{"formula": "NiB", "sg": "P213", "xc": "PBE", "ρ [g cm⁻³]": 7.08, "energy above the lowest-energy combination of other phases [meV per atom]": 204, "cohesive energy [eV per atom]": 5.55, "electronic DOS g(EF) [per eV per atom]": 0.24, "experiment": "NiB (CrB type, Cmcm): density 7.13 g/cm³"}
{"formula": "monoclinic Rb3CoF6", "sg": "C2/m", "xc": "r2SCAN+U", "remark": "the magnetic order is undecided", "net spin moment [μB/atom]": 0.00}
{"formula": "cubic Be4SiN4", "sg": "P-43m", "xc": "PBE", "cell volume per atom [Å3/atom]": 7.4}
{"formula": "K2TiP2", "sg": "Ibam", "xc": "HSEsol", "net spin moment [μB/atom]": 0.00}
{"formula": "CdFe2S4", "sg": "I-4", "xc": "r2SCAN+rVV10", "cell volume per atom [Å3/atom]": 21.9}
{"formula": "cubic Co13Ge3", "sg": "Pm-3m", "xc": "r²SCAN", "ΔEf [eV per atom]": 0.00}
{"formula": "orthorhombic TiCuAs", "sg": "Pnma", "xc": "r²SCAN", "net spin moment [μB/atom]": 0.00}
{"formula": "LuHf3Rh2", "sg": "Fmm2", "xc": "r²SCAN", "remark": "the magnetic order is undecided", "net spin moment [μB/atom]": 0.12}
{"formula": "cubic Cd3Sc2Si3O12", "sg": "Ia-3d", "xc": "r²SCAN", "cell volume per atom [Å3/atom]": 11.4}
{"formula": "monoclinic La2LuMnO6", "sg": "P21/c", "xc": "PBE", "ΔEf [eV per atom]": -2.98}
{"formula": "cubic BaEuO2", "sg": "Fd-3m", "xc": "PBE", "maximum magnetic moment on an individual atom [μ_B]": 6.52, "spontaneous magnetization [T]": 1.08, "absolute value of the spin polarization at EF [%]": 87, "energy of the lowest non-ferromagnetic order relative to the ferromagnetic state [meV per magnetic atom]": 13}
{"formula": "monoclinic BiCdSe2I", "sg": "C2/m", "xc": "r2SCAN+rVV10", "ΔEf [eV per atom]": -0.58}
{"formula": "orthorhombic YTh2Fe", "sg": "Cmcm", "xc": "LDA", "ΔEf [eV per atom]": -0.09}
{"formula": "tetragonal Rb2HgF2", "sg": "P4/nmm", "xc": "HSE06", "theoretical energy band gap [eV]": 2.01}
{"formula": "trigonal NaFe2F6", "sg": "P-31c", "xc": "r2SCAN+U", "remark": "the magnetic order is undecided", "net spin moment [μB/atom]": 0.00}
{"formula": "Fe11CoPt4", "sg": "P-4m2", "xc": "r²SCAN", "theoretical energy band gap [eV]": 0.00}
{"formula": "infinite-layer CaFeO2", "sg": "P4/mmm", "xc": "r²SCAN", "cell volume per atom [Å3/atom]": 12.2, "experiment": "volume 12.69 Å³/atom (diffraction)"}
{"formula": "hexagonal Sc5TiGa3", "sg": "P6322", "xc": "PBE", "cell volume per atom [Å3/atom]": 19.8}
{"formula": "cubic UAs2", "sg": "Fm-3m", "xc": "PBE", "net spin moment [μB/atom]": 0.00}
{"formula": "cubic Ti2VAl", "sg": "Fm-3m", "xc": "r²SCAN", "cell volume per atom [Å3/atom]": 16.0}
{"formula": "tetragonal BiOBr", "sg": "P4/nmm", "xc": "DD-RSH-CAM with spin-orbit coupling", "theoretical energy band gap [eV]": 3.27, "experiment": "band gap 2.7 eV (matlockite, approximate value)"}
{"formula": "orthorhombic Rb2LiLuSb2", "sg": "Ibam", "xc": "r²SCAN", "ρ [g cm⁻³]": 4.55, "energy above the lowest-energy combination of other phases [meV per atom]": -34, "cohesive energy [eV per atom]": 2.94}
{"formula": "trigonal NaLaMgH6", "sg": "P3", "xc": "r²SCAN", "ΔEf [eV per atom]": -0.45}
{"formula": "hexagonal CsScI3", "sg": "P63/mmc", "xc": "r2SCAN+rVV10", "ρ [g cm⁻³]": 4.66, "energy above the lowest-energy combination of other phases [meV per atom]": -13}